compound	symmetry	system	functional	remark	ionization potential [eV]	lab value
(010) monoclinic ordered GeS₀.₅Se₀.₅ surface	Cm	thickness t = 7.7 Å	GGA-PBEsol	-	4.9	GeS0.5Se0.5 (alloy, Pnma): ionisation energy 5.6 eV (XPS)
(110) zincblende zinc sulphide surface	-	thickness t = 9.5 Å	PBEsol+D3	-	6.0	ionisation energy 7.5 eV ((110) face, photoemission)
(110) zincblende Si₀.₅Ge₀.₅ surface	F4̄3m	15.7 Å film with H-terminated surfaces	GGA-PBEsol	-	4.4	-
(100) rutile germania surface	-	thickness t = 4.4 Å	LDA	-	8.9	-
(110) zincblende aluminum arsenide surface	F4̄3m	thickness t = 18.1 Å	MS2	-	5.6	AlAs (F-43m): ionisation energy 6 eV
gallium antimonide (GaSb)	-	(110) film, roughly 9 Å in thickness, outermost Sb sites occupied by As	LDA	-	4.9	-
orthorhombic HfSnS₄ (hafnium tin sulfide)	Imma	(110) surface, thickness t = 10.4 Å	r²SCAN	-	6.5	-
rhombohedral Sb₂SeTe₂	R3m	sheet, N = 3 layers	r2SCAN+D3(BJ)	doubtful	5.3	-
(110) chalcopyrite copper aluminum diselenide surface	I4̄2d	thickness t = 10.0 Å	RPBE	-	5.2	-
orthorhombic ordered W₀.₅Mo₀.₅O₃	Amm2	sheet, 1-layer-thick film	MS2	doubtful	8.8	-
(101̄0) wurtzite aluminum nitride surface	P6₃mc	thickness t = 10.8 Å	PBEsol+D3(BJ)	-	5.7	AlN (P63mc): ionisation energy 9.5 eV (air-exposed epitaxial film, unchanged after sputter and anneal, synchrotron ARUPS)
(010) monoclinic Ge₂BiSbTe₅ surface	Cm	thickness t = 9.1 Å	GGA-PBEsol	-	4.5	-
(010) monoclinic Ge₂Sc₂Se₂Te₃ surface	Cm	thickness t = 11.4 Å	GGA-PBE	-	4.7	-
Ca3NAs	Pnma	(001) surface, 6.6 Å film	PBEsol+D3	-	1.4	-
(0001) hexagonal gadolinia surface	P3̄m1	thickness t = 11.7 Å	HSE06+D3(BJ)	-	6.9	-
(010) orthorhombic ordered Ge₀.₅Si₀.₅O₂ surface	Cmmm	thickness t = 6.1 Å	PBE+D3(BJ)	-	8.0	-
ordered Cd₀.₂₅Zn₀.₇₅S	-	(11-20) film, slab thickness of about 8 Å, indexed in the ordered cell, S atoms nearest the surface replaced with Te	PBE+D3	-	5.9	-
tetragonal calcium molybdate (CaMoO₄)	I4₁/a	(001) surface, thickness t = 11.1 Å	LDA	-	7.6	-
trigonal KTlCl₂ (potassium thallium chloride)	P3̄m1	(101̄0) surface, thickness t = 3.7 Å	PBE+D4	-	5.7	-
orthorhombic titanium dioxide (TiO₂)	Pnma	(001) surface, thickness t = 13.5 Å	GGA-PBEsol	-	6.6	TiO2 (P42/mnm): ionisation energy 7.57 eV (single crystal, (001) face, UPS work function plus XPS valence-band edge)
(112̄0) rhombohedral CdPbSSe surface	R3m	thickness t = 8.2 Å	GGA-PBEsol	-	4.9	-
HfO2	-	(100) film, about 8 Å thick	GGA-PBE	-	7.1	-
monoclinic Hf₂ZrS₄Se₂	C2/m	sheet, 1-layer-thick film	LDA	-	6.2	-
Sn₂GeSSe₅	-	sheet	GGA-PBEsol	doubtful	5.9	-
monoclinic ordered Hf₀.₅Zr₀.₅S₂	C2/m	sheet, N = 2 layers	PBE+D3(BJ)	-	6.3	-
(010) orthorhombic In₃AsSb₂ surface	Imm2	thickness t = 20.3 Å	PBE+D4	-	4.5	-
Pt4SeS7	-	neutral Pt vacancy (next to 6 S) in a sheet, 36-atom cell	HSE06@PBE	doubtful	6.5	-
Bi2SSeTe	R3m	sheet, 2 layers	PBE+D3	doubtful	5.4	-
hexagonal SnSSe	P6₃mc	sheet, N = 3 layers	LDA+SOC	doubtful	6.4	-
rhombohedral Bi2Se3	R-3m	sheet, 3 layers	r2SCAN+D3(BJ)	-	5.8	-
BiSb₃S₂Te₄	-	sheet	TPSS	-	5.2	-
Al2AsBi	P3m1	(11-20) surface, 12.8 Å film	B3LYP	-	4.9	-